formula, symmetry, system, theory, remark, result, observed
Ta3SbO10, "Pm, no. 6", +1.6% axial strain in the [100] direction, DFT-PBEsol, -, computed minimum direct band gap 2.251 eV, -
WSeTe, -, sheet, DFT-PBE, -, VBM depth below vacuum 4.79 eV, -
GaBN2, "P-4m2, no. 115", -, DFT-PBEsol, without LO-TO splitting, ω_max(Γ) 935 cm-1, -
KLaZr2O6, "Pmm2, no. 25", -, DFT-PBE, -, ΔEf -3.18 eV atom⁻¹, -
gamma-CuBr, "F-43m, no. 216", -, DFT-PBEsol, -, effective mass of electrons 0.12 m₀, "electron mass 0.28 m_e (from emission band temperature shift, exciton-electron collision emission)"
InTe, "P-6m2, no. 187", biaxially strained by +0.75% in the (0001) plane, PBE+D3(BJ), -, volume 35.1 A^3/atom, unstrained InTe (Fm-3m): volume 29.22 Å³/atom (diffraction)
NaLi6BiO6, "R-3m, no. 166", -, PBE0@PBE, -, computed band gap Eg 3.53 eV, -
Ge5S2Se3, C2/m, at 1 GPa, DFT-r2SCAN, -, volume 20.8 A^3/atom, -
nickeline (NiAs), "P63/mmc, no. 194", -, DFT-PBE, -, DOS within ~0.2 eV of EF 0.565 states/eV per atom; average Fermi velocity 5.408 10⁵ m/s, -
ordered Sn0.5Si0.5C, "P3m1, no. 156", -, RPBE, doubtful: it includes the strain energy of another functional's geometry, ΔEf 0.43 eV atom⁻¹, -
ordered W0.5Mo0.5Te2, "P-6m2, no. 187", biaxially strained by -2.25% in the (0001) plane, optB88-vdW, -, computed minimum direct band gap 1.112 eV, -
In3P2As, "Cm, no. 8", biaxially strained by -3% in the (001) plane, DFT-PBEsol, -, volume 25.3 A^3/atom, -
ordered Mg0.75Zn0.25S, "Pm-3m, no. 221", "ε_biax = -2.25% in the (001) plane, all other strains zero", r²SCAN0, "doubtful: the step to a band edge, which was taken from another method's bands, may not hold here", computed minimum direct band gap 2.459 eV, -
PtAuIn4, "R-3m, no. 166", biaxially strained by +2.25% in the (0001) plane, DFT-PBEsol, -, unit-cell parameter a 4.658 Å; unit cell dimension c 21.86 Å; density 10.33 g/cm3; average nearest-neighbor distance ⟨dNN⟩ 2.766 Å; smallest first-neighbour distance of platinum 2.714 Å; d_max from Pt to its first coordination shell 2.806 Å, -
Ti3PtSi4, "Pm, no. 6", -, MACE-MPA-0 (machine-learned potential), without LO-TO splitting, ω_max(Γ) 357 cm-1, -
Ti2Ni2AlP, R3m, -, DFT-PBE, -, computed band gap Eg 0.37 eV, -